r2SCAN+rVV10 predicts that MgTeO4 [P21/c] has a total magnetic moment per atom of 0.0 Bohr magnetons per atom.

DFT-r2SCAN gives ZnIn2Ga2O7 [P-6m2] a ΔH_f of -1.9 eV atom⁻¹.

HSE (33% exact exchange) defect energies in mass action gives 600 °C-grown MgTe + 48% ZnTe alloy (anion share 1, Li dopant at 10^17.3 atoms/cm³) (remark: in holes, at the solubility limit) a log₁₀ of the upper limit on doping in cm⁻³ of 16.24.

DFT-r2SCAN gives double perovskite Nd2MgTiO6 (remark: 4f levels left out) a calculated energy gap of 3.9 eV.

DFT-r2SCAN predicts that Mg3Si2O5(OH)4 [P31m] has a total magnetic moment per atom of 0.0 Bohr magnetons per atom.

DFT-r2SCAN gives ReMnIr2 [Pmm2] a volume of 14 Å³ per atom.

r2SCAN+rVV10 predicts that a (001)-oriented surface of Rb3Sr2Pd6Ge6 [I4/mmm] (another cut) (remark: perhaps lowered by a distortion) has a γ_surf of 0.1 J/m2.

G0W0 with spin-orbit coupling gives Bi2Si3O9 [P63/m] a calculated energy gap of 5.8 eV.

DFT-HSE06 predicts that SrYAsS [R3m] has a calculated minimum direct energy gap of 1.77 eV.

DFT-PBE gives Lu2Y2ON3 [P4/mmm] a ΔH_f of -2.0 eV atom⁻¹.

VASP (PBEsol with hybrid band edges) gives SiGe alloy (Ge content: 45%, Zn concentration: 10^15.1/cm³, growth: 700 °C in 10^−2 bar hydrogen, post-growth anneal: 675 °C) (remark: in holes, at the solubility limit) a log₁₀ of the upper limit on doping in cm⁻³ of 16.54.

Our DFT code (PBEsol) gives 20 nm of Si with 6×10²⁰ cm⁻³ P on 5×10¹⁷ cm⁻³ In, after 0.0035 s at 1250 °C a junction shift due to drive-in of 8.67 nm, a R_sh of 210 Ω/sq, a junction steepness of 0.911 nm/decade and a surface concentration of electrically active dopant of 40.5 10¹⁹ cm⁻³.

DFT-r2SCAN predicts that a (11-22)-oriented surface of Ti6N2H [P-31m] has a vacuum work function of 3.3 eV.

Our DFT code (PBEsol) predicts that HfO2: the (−111) surface of monoclinic HfO2 with 1 N and 3 H added, and 2 O removed, structure 8a577f has an E − E_start of -1.92 eV.

DFT-PBE gives BaRu2P2 [I4/mmm] a theoretical density of 6.64 g/cm³, an E_coh of 5.43 eV atom⁻¹ and a Fermi-level density of states of 0.34 per eV per atom.

Our DFT code (PBE-D3) gives LAU-type SiGeO4 with 0 NH bridges a bulk modulus of 23.7 GPa, a refractive index of 1.481 and a static permittivity of 4.00.

r2SCAN+rVV10 predicts that Sr3NPo [Pm-3m] has a volume of 29 Å³ per atom.

DFT-r2SCAN predicts that a (20-23)-oriented surface of hexagonal close-packed Pb has a γ_surf of 0.3 J/m2. In the lab, Pb (Fm-3m) shows a mean surface energy of 0.56 J/m² (generally measured just below the melting point).

r2SCAN (on a learned potential's structures, which DFT didn't relax again where its forces were small, with any size correction from that potential's own relaxations) predicts that Na3PO4 [R3c] (ion: Na, by: vacancy, directions: 1) has a sodium vacancy migration energy of 0.03 eV.

DFT-r2SCAN predicts that LaIr3B2 [P6/mmm] has a volume of 14 Å³ per atom. Experimentally, it has a volume of 13.82 Å³/atom (diffraction).

DFT-r2SCAN predicts that LiOH [P213] has a ΔH_f of -1.6 eV atom⁻¹. Experiment gives LiOH (P4/nmm) a formation enthalpy of -487.23 kJ/mol, or -1.6833 eV/atom (298 K).

rev-vdW-DF2 predicts that PbZn4Cl12 [P312] has a volume of 23 Å³ per atom.

DFT-PBE gives Pd2TlIn2 [P-3m1] a total magnetic moment per atom of 0.0 Bohr magnetons per atom.

VASP (PBEsol with hybrid band edges) predicts that ZnTe incorporating 6% MgTe and 10^18.7 lithium atoms per cm³, grown at 925 °C with anion share 1 under a hydrogen pressure of 10^−2.5 bar and subsequently heat-treated at 900 °C has a log10 of the free hole concentration p in cm⁻³ of 18.17.

Our DFT code (PBEsol) predicts that Si: silicon with 1 C, 1 O and 1 H added, in charge state −1, structure 6e2b45 has an E − E_start of -2.02 eV.

VASP (HSE06 single points, Freysoldt) predicts that threefold vacancy beside Ge in ZrO2 at Δμ(O) = −3 eV has an energy depth of the first captured electron of 2.04 eV, a relaxation energy of the first added electron of 1.63 eV, a vertical trap depth of the first electron of 3.67 eV and a binding energy (BE) of 0.486 eV.

DFT-r2SCAN gives LuYO2S [P3m1] a ΔH_f of -3.5 eV atom⁻¹.

DFT-r2SCAN predicts that Rh2Ge [Pnma] has a volume of 14 Å³ per atom. Measurements on Rh2Ge (Pnma) find a volume of 13.73 Å³/atom (diffraction).

DFT-r2SCAN gives ThHfAsTe2 [Cmcm] a calculated energy gap of 0.0 eV.

VASP (PBEsol) gives GaP with 1×10¹⁵ cm⁻³ Be at +0.55% strain a dopant binding energy E_B of 43.5 meV, a square root of the mean-square radius of 2.57 nm and a freeze-out temperature of 79.9 K.

DFT-r2SCAN predicts that HfZrAl4 [P63mc] has a total magnetic moment per atom of 0.0 Bohr magnetons per atom.

DFT-r2SCAN gives CrB-type ScSi [Cmcm] a volume of 18 Å³ per atom.